Calculations on ThTi2O6 (C2/m) (window: 120 400) with r2SCAN meta-GGA yield a dominant Raman peak position (120–400 cm⁻¹ window) of 176 1/cm, an absolute Raman efficiency of the dominant line in the 120–400 cm⁻¹ window of 478.5 10⁻⁹ per cm and steradian, a total Raman scattering efficiency in the 120–400 cm⁻¹ range (excluding LO modes) of 1135.3 10⁻⁹ per cm and steradian, a Raman peak area ratio A(strongest, 120–400 cm⁻¹)/A(total above 50 cm⁻¹) for non-LO modes of 13 % and a maximum phonon frequency ω_max at the Gamma point (no NAC) of 763 1/cm. In experiments on it, the highest zone-centre phonon is 765 cm⁻¹ (brannerite (monoclinic), ceramic, Raman spectroscopy).
With DFT (PBEsol), we obtain for SrBi₂O₂F₄ (I4/mmm) (window: 120 400) a dominant Raman peak position (120–400 cm⁻¹ window) of 155 1/cm, an absolute Raman efficiency of the dominant line in the 120–400 cm⁻¹ window of 107.6 10⁻⁹ per cm and steradian, a total Raman scattering efficiency in the 120–400 cm⁻¹ range (excluding LO modes) of 235.4 10⁻⁹ per cm and steradian, a Raman peak area ratio A(strongest, 120–400 cm⁻¹)/A(total above 50 cm⁻¹) for non-LO modes of 41 % and a maximum phonon frequency ω_max at the Gamma point (no NAC) of 477 1/cm.
With DFT (PBEsol), we obtain for AcIF₂ (R3̄m) (window: 120 400) a dominant Raman peak position (120–400 cm⁻¹ window) of 135 1/cm, an absolute Raman efficiency of the dominant line in the 120–400 cm⁻¹ window of 159.4 10⁻⁹ per cm and steradian, a total Raman scattering efficiency in the 120–400 cm⁻¹ range (excluding LO modes) of 226.1 10⁻⁹ per cm and steradian, a Raman peak area ratio A(strongest, 120–400 cm⁻¹)/A(total above 50 cm⁻¹) for non-LO modes of 34 % and a maximum phonon frequency ω_max at the Gamma point (no NAC) of 328 1/cm.
Calculations on stannous chlorofluoride (SnClF) (P2₁/m) (window: 120 400) with rev-vdW-DF2 yield a dominant Raman peak position (120–400 cm⁻¹ window) of 220 1/cm and a maximum phonon frequency ω_max at the Gamma point (no NAC) of 310 1/cm.